crystal & symmetry & system & method & result & measured \\
\hline
Cd$_3$PSb & Pmm2 & ε$_{biax}$ = +1% in the (001) plane & PBEsol & lattice parameter along the a axis 4.336 angstrom; lattice parameter b 4.593 angstrom; cell parameter along the c axis 6.637 angstrom; density 6.156 g/cm³; average nearest-neighbor distance ⟨d$_{NN}$⟩ 2.718 angstrom; shortest bond length from Cd to its first coordination sphere 2.655 angstrom & - \\
Ge$_2$Ga$_2$Te$_5$ & P$\bar{3}$m1 & ε$_{biax}$ = +1.2% in the (0001) plane & rev-vdW-DF2 & lattice parameter along the a axis 4.171 angstrom; cell parameter along the c axis 16.34 angstrom; density 6.224 g/cm³; average nearest-neighbor distance ⟨d$_{NN}$⟩ 2.855 angstrom; shortest bond length from Te to its first coordination sphere 2.763 angstrom; maximum distance from Te to its first-shell neighbors 3.101 angstrom & - \\
Tm2Ni21B6 & Fm-3m & - & PBE & lattice parameter along the a axis 10.63 angstrom & a = 10.633 Å (298 K) \\
Hf$_5$CN$_4$ & R$\bar{3}$m & [1$\bar{1}$00] axis strained uniaxially by -0.75% & PBE & lattice parameter along the a axis 3.211 angstrom; cell parameter along the c axis 39.49 angstrom; density 13.51 g/cm³; average nearest-neighbor distance ⟨d$_{NN}$⟩ 2.261 angstrom; shortest bond length from N to its first coordination sphere 2.255 angstrom; maximum distance from N to its first-shell neighbors 2.320 angstrom & - \\
TaWS4 & - & sheet, +1.5% uniaxial strain in its plane, at right angles to a shortest lattice vector & PBEsol & lattice parameter along the a axis 3.220 angstrom; lattice parameter b 5.697 angstrom; average nearest-neighbor distance ⟨d$_{NN}$⟩ 2.418 angstrom; z$_{max}$ − z$_{min}$ of the atomic positions 3.109 angstrom; shortest bond length from Ta to its first coordination sphere 2.436 angstrom; maximum distance from Ta to its first-shell neighbors 2.469 angstrom & - \\
alpha-Ti & P63/mmc & - & PBEsol & lattice parameter along the a axis 2.902 angstrom; cell parameter along the c axis 4.591 angstrom; density 4.747 g/cm³; average nearest-neighbor distance ⟨d$_{NN}$⟩ 2.842 angstrom; shortest Ti–X distance (X any atom) 2.842 angstrom & a = 2.95, c = 4.683 Å (α, hcp, commercially pure), density 4.54 g/cm³ (α (hcp), 293 K) \\
ordered W$_{0.5}$Mo$_{0.5}$S$_2$ & P$\bar{6}$m2 & ε$_{biax}$ = -1% in the (0001) plane & PBE+D3(BJ) & lattice parameter along the a axis 3.119 angstrom; cell parameter along the c axis 12.14 angstrom; density 6.622 g/cm³; average nearest-neighbor distance ⟨d$_{NN}$⟩ 2.397 angstrom; shortest bond length from W to its first coordination sphere 2.401 angstrom; maximum distance from W to its first-shell neighbors 2.401 angstrom & - \\
vacancy-ordered double perovskite caesium hexachloroplumbate(IV) & - & P = 6 GPa & PBE & lattice parameter along the a axis 9.829 angstrom; density 4.796 g/cm³; average nearest-neighbor distance ⟨d$_{NN}$⟩ 2.738 angstrom; shortest bond length from Cl to its first coordination sphere 2.527 angstrom; maximum distance from Cl to its first-shell neighbors 2.527 angstrom; relative change in volume ΔV/V$_0$ -24.94 % & Cs2PbCl6 (K2PtCl6 type (J1_1), Fm-3m) at ambient pressure: a = 10.44 Å \\
hafnium titanium oxide (Hf$_2$TiO$_6$) & I4/mmm & P = 8 GPa & PBEsol & lattice parameter along the a axis 3.474 angstrom; cell parameter along the c axis 14.74 angstrom; density 9.346 g/cm³; average nearest-neighbor distance ⟨d$_{NN}$⟩ 2.118 angstrom; shortest bond length from Ti to its first coordination sphere 2.097 angstrom; maximum distance from Ti to its first-shell neighbors 2.097 angstrom & - \\
Li$_2$PdP$_2$O$_7$ & Imma & - & PBE & lattice parameter along the a axis 6.507 angstrom; lattice parameter b 13.16 angstrom; cell parameter along the c axis 7.309 angstrom; density 3.122 g/cm³; average nearest-neighbor distance ⟨d$_{NN}$⟩ 1.656 angstrom; shortest bond length from Li to its first coordination sphere 1.969 angstrom & a = 12.586, b = 7.495, c = 5.812 Å (powder XRD, on the paper's own axes) \\
1T-PtS2 & P-3m1 & -3.6% biaxial strain in the (0001) plane & rev-vdW-DF2 & lattice parameter along the a axis 3.458 angstrom; cell parameter along the c axis 5.326 angstrom; density 7.804 g/cm³; average nearest-neighbor distance ⟨d$_{NN}$⟩ 2.380 angstrom; shortest bond length from Pt to its first coordination sphere 2.380 angstrom; maximum distance from Pt to its first-shell neighbors 2.380 angstrom & unstrained PtS2 (CdI2 type (C6), P-3m1): a = 3.55, c = 5.03 Å; unstrained PtS2 (P-3m1): density 7.85 g/cm³ (300 K) \\
Pb$_4$Sn$_3$S$_5$Se$_2$ & R3m & ε$_{biax}$ = -2% in the (0001) plane & PBE & lattice parameter along the a axis 4.158 angstrom; cell parameter along the c axis 74.19 angstrom; density 6.743 g/cm³; average nearest-neighbor distance ⟨d$_{NN}$⟩ 2.956 angstrom; shortest bond length from S to its first coordination sphere 2.915 angstrom; maximum distance from S to its first-shell neighbors 2.995 angstrom & - \\
PbAs2Sb2O9 & I4/mmm & - & PBE & lattice parameter along the a axis 4.105 angstrom; cell parameter along the c axis 25.58 angstrom; density 5.735 g/cm³; average nearest-neighbor distance ⟨d$_{NN}$⟩ 2.023 angstrom; maximum distance from O to its first-shell neighbors 2.134 angstrom & - \\
In5N2P2As & I-4m2 & -1% biaxial strain in the (001) plane & PBEsol & lattice parameter along the a axis 3.905 angstrom; cell parameter along the c axis 27.93 angstrom; density 5.762 g/cm³; average nearest-neighbor distance ⟨d$_{NN}$⟩ 2.350 angstrom; shortest bond length from P to its first coordination sphere 2.496 angstrom; maximum distance from P to its first-shell neighbors 2.500 angstrom & - \\
InB$_5$As$_2$Sb$_4$ & P3m1 & - & r²SCAN & lattice parameter along the a axis 3.745 angstrom; cell parameter along the c axis 18.71 angstrom; density 5.886 g/cm³; average nearest-neighbor distance ⟨d$_{NN}$⟩ 2.228 angstrom & - \\
ZnRh2O4 & Fd-3m & - & PBE & lattice parameter along the a axis 8.617 angstrom; density 6.959 g/cm³; average nearest-neighbor distance ⟨d$_{NN}$⟩ 2.039 angstrom & a = 8.54 Å (powder) \\